* Ti2RuCu [P4mm]: DFT (PBE) (remark: doubtful: the average over energy may be far from the value at the Fermi level itself, and can even change the other way) density of states within about 0.2 eV of the Fermi level 0.919 states/eV per atom
* rock salt lead monotelluride: PET-OMat-S (machine-learned potential) volume 35.5 Å³ per atom; vs experimental value: volume 33.36 Å³/atom (120 K, diffraction)